Calculations on Pd3Si4 (C2/m) with MS-B86bl yield an average DOS within approximately ±0.2 eV of the Fermi level of 0.313 states/eV per atom.

Calculations on Sc₅Co₄Pb (#123) with DFT (r2SCAN) yield an average DOS within approximately ±0.2 eV of the Fermi level of 0.406 states/eV per atom, a spin polarisation in the vicinity of the Fermi level of 20.64 % and a largest single-site spin moment (m_max) of 1.237 μB.

With hybrid DFT (HSE06), we obtain for Pu2O3 (P-3m1) (+3.6% uniaxial strain along [11-20]) a net spin moment of 2.00 Bohr magnetons per atom.

Calculations on HgSe (#154) (ε_[11̄00] = +2.4%, uniaxial) with DD-r²SCANH yield a calculated direct gap E_g,dir of 2.242 eV. Experimentally, unstrained HgSe (F-43m) has a band gap of 0.0 eV (zero-gap material).

Calculations on C₁₈H₁₄N₂O₂S₂ (#14) with DD-r²SCANH yield a calculated direct gap E_g,dir of 3.550 eV. When it is measured, the optical gap is 2.46 eV (diffuse reflectance).

With LAK, we obtain for NaBiTi₂O₆ (#15) (remark: doubtful) a directional harmonic mean hole mass ⟨1/m_h*⟩⁻¹ of 3.484 m₀.

With DFT (PBEsol), we obtain for Mg2CdCu4O7 (R3m) a volume of 11.9 Å³ per atom.

With EAM (force field), we obtain for TaMo8 (I4/mmm) (+1% biaxial strain in the (100) plane) a volume of 16.0 Å³ per atom.

With DFT (PBEsol), we obtain for FeNbF₆ (#225) (spins antiparallel between neighbouring (311) planes) an average DOS within approximately ±0.4 eV of the Fermi level of 0.744 states/eV per atom, a largest single-site spin moment (m_max) of 3.419 μB and a total energy with respect to the ferromagnetically initialised solution of 115.8 meV per Fe atom.

Calculations on NbMo₈ (#139) (-0.5% (001) biaxial strain) with hybrid DFT (HSE06) yield an average DOS within approximately ±0.2 eV of the Fermi level of 0.408 states/eV per atom.

Calculations on Ca₃PSb (#59) (lattice fixed to that of Sr₃PSb) with hybrid DFT (HSE06) yield an average nearest-neighbor distance of 3.118 Å and an average Ca-site bond length (3 nearest neighbors) of 3.123 Å.

With hybrid DFT (HSE06), we obtain for AuCu₅ (#189) a calculated bandgap energy of 0.00 eV.